DFT results

Compound, Space group, System, Theory, Result, experiment
Mn4Fe3Al, P4mm, (104) surface, DFT (r2SCAN), specific surface energy 1.88 J/m2, -
cubic Sc₃AgN, "Pm3̄m, cubic", -, DFT (r2SCAN), magnetization M 0.23 Bohr magnetons per atom, -
TlCrO3, Pnma, start: r²SCAN+U, spin-polarised G0W0 from r²SCAN+U, lowest empty d level relative to the conduction band minimum (G0W0 on top of r²SCAN+U) 2.48 eV, -
tetragonal YTiSi, "P4/nmm, tetragonal", -, r²SCAN+rVV10, "surface energy γ of the lowest-energy face in its most stable termination 0.99 J/m2; Φ (lowest-energy face, lowest-energy termination) 2.96 eV", -
tetragonal Na₂ZnCl₂F₂, "I4/mmm, tetragonal", -, r²SCAN+rVV10, G 24 GPa; Young's modulus (Y) 62 GPa, -
Ba3P4, Fdd2, -, DFT (r2SCAN), mean atomic volume 30.4 Å³/atom, volume = 29.74 Å³/atom (diffraction)
triclinic Ga₇AlO₁₂, "P1̄, triclinic", -, hybrid DFT (HSE06), theoretical band-gap energy 4.38 eV, -
tetragonal Cr₃B₂, "P4/mbm, tetragonal", -, DFT-PBEsol, G 217 GPa; Young's modulus (Y) 531 GPa, -